Ta2VC3 (P-3m1, No. 164) by mBEEF → volume 10.3 Å³/atom
hcp Ru, -1.5% uniaxial strain along [11-20] by PBEsol (remark: doubtful) → energy relative to the unstrained cell 5.186 meV/atom
scheelite-type BaWO4, at 1.5 GPa by PBEsol → static dielectric constant 9.2 [expt.: BaWO4 (I41/a) at ambient pressure: static permittivity = 8 (ceramic, microwave frequency)]
CdAlGaSe2Te2 (C2) by MACE-MPA-0 (machine-learned potential) → bulk modulus 32 GPa
In8PAs7 (R3m, No. 160) by PBEsol → bulk modulus 57 GPa
beta-ZrSi (Cmcm) by r²SCAN → volume 17.6 Å³/atom [expt.: volume = 17.49 Å³/atom (diffraction)]
La3ZnIn2 (P4/mmm) by MS-B86bl → volume 29.2 Å³/atom
V3Cr (P4/mmm, No. 123) by r²SCAN → volume 12.7 Å³/atom
Ba2SrLa4O9 (R3, No. 146) by BEEF-vdW → volume 19.8 Å³/atom
HfTiSe4 (P2/m, No. 10), -1% biaxial strain in the (100) plane by LDA → density of states within about 0.2 eV of the Fermi level 0.265 states/eV per atom, energy relative to the unstrained cell 2.119 meV/atom, mean in-plane stress, positive in tension -1.458 GPa
CsSrP (P4/nmm) by PBEsol → lowest optical phonon at the zone centre (negative if imaginary) 32.32 cm⁻¹, mean electronic relative permittivity 6.144, long-wavelength refractive index (mean over directions) 2.479
Ti2ZrVGe2 (P-4m2, No. 115) by PBEsol+SOC → computed band gap 0.00 eV
TaW3B4 (Pmm2) by PET-OMAD-S (machine-learned potential) → volume 10.5 Å³/atom
wurtzite CdS (P63mc), -1% uniaxial strain along [11-20] by PBEsol (remark: without LO-TO splitting) → highest zone-center phonon 297 cm-1 [expt.: CdS (F-43m): highest zone-centre phonon = 246 cm⁻¹ (film, 4.1 nm, 100 K, in situ resonant Raman)]
NaAg4Br5 (I4/mmm), -0.8% biaxial strain in the (001) plane by r²SCAN (remark: without LO-TO splitting) → highest zone-center phonon 177 cm-1
BaZnGe (P63/mmc, No. 194) by HSE06 (remark: without LO-TO splitting) → highest zone-center phonon 192 cm-1
La2RhGe (Amm2) by PBEsol → Poisson's ratio (Hill average) 0.387, longitudinal speed of sound in a polycrystal 3.533 km/s, transverse speed of sound in a polycrystal 1.518 km/s, elastic Debye temperature 176.3 K
TiNiSi2 (P4/nmm) by r²SCAN+rVV10 → density of states within about 0.2 eV of the Fermi level 0.688 states/eV per atom
post-perovskite MgGeO3, -1% biaxial strain in the (100) plane by rigid-ion Morse (force field) → energy relative to the unstrained cell 2.516 meV/atom, mean in-plane stress, positive in tension -4.367 GPa
TaIrCu (Imm2, No. 44) by r²SCAN → density of states within about 0.2 eV of the Fermi level 0.496 states/eV per atom, mean Fermi velocity 4.891 10⁵ m/s, Drude plasma energy (mean over directions) 4.979 eV, resistivity times mean free path, ρλ (mean over directions) 11.11 10⁻¹⁶ Ω m²
InSiTe2S (C2, No. 5) by r²SCAN+D3(BJ) → mean distance from Te to its nearest neighbour 2.512 Å, mean distance from S to its nearest neighbour 2.126 Å
NbN (I41md) by r²SCAN → volume 10.9 Å³/atom [expt.: NbN (Fm-3m): volume = 10.50 Å³/atom (diffraction)]
Co3InC (Pm-3m) by AM05 → density of states within about 0.4 eV of the Fermi level 0.875 states/eV per atom
B5N3PAs (Imm2, No. 44), at 2 GPa by PET-OMat-S (machine-learned potential) → mean lattice thermal conductivity at 300 K 66.46 W/(m K), mean lattice thermal conductivity at 300 K with a single isotope of each element 69.58 W/(m K)
YAgS2 (P2/m) by GW (G₀W₀@HSE06) → computed band gap 3.42 eV
RbLi2ScP2 (P-3m1, No. 164) by HSE06 → computed band gap 1.62 eV
Na2YBiTe2Se2 (P2/m, No. 10) by r²SCAN+D3(BJ)-ATM → formation energy -1.26 eV/atom
MgZnSe2 (R3m), -1.2% biaxial strain in the (0001) plane by r²SCAN → strain normal to the (0001) plane 0.836 %
ZrTiV4Mo6 (C2/m, No. 12) by r²SCAN (remark: without LO-TO splitting) → highest zone-center phonon 288 cm-1
Rh3Pt3Au2Zn4 (I4/mmm, No. 139), -2.4% uniaxial strain along [001] by LDA → density of states within about 0.4 eV of the Fermi level 0.721 states/eV per atom
In3AlP4 (R3m, No. 160), +2.25% shear strain between [11-20] and [0001] by PBEsol (remark: without LO-TO splitting) → highest zone-center phonon 429 cm-1
Zn5CdTe5Se (Cm, No. 8) by r²SCAN → electron effective mass 0.13 m_e